DFT results

CdVAsO6 (P-1) / PBE+U / average volume per atom: 12.3 Å³/atom
marcasite-type OsP2 (Pnnm) / WC (remark: doubtful) / hole conductivity effective mass (directional harmonic mean): 0.951 mₑ
HfCr12Al3 (P4/mmm) / DFT-PBE / net magnetization: 0.65 μB per atom
VS2, freestanding sheet, same cell size and shape as MoS2 / DFT-PBE / ionisation energy: 5.95 eV
Ba2TiMnO6 (Fm-3m) / PBE+U (remark: not the ground state) / maximum atom-resolved spin moment: 2.837 Bohr magnetons
calcite LuBO3 (R-3c), -1% (0001) biaxial strain / DFT-PBEsol / average volume per atom: 11.2 Å³/atom [lab value: unstrained LuBO3 (R-3c): volume = 11.31 Å³/atom (diffraction)]
W2IrAg (Pmm2) / DFT-PBEsol / electronic density of states near the Fermi level (within about 0.2 eV): 0.677 states/eV per atom / average Fermi velocity: 3.809 10⁵ m/s
PbHfS3 (Pm-3m), same cell size and shape as PbVS3 / DFT-PBEsol (remark: doubtful: the gap is so narrow that the bands may be crossed or inverted) / theoretical minimum direct band gap: 0.612 eV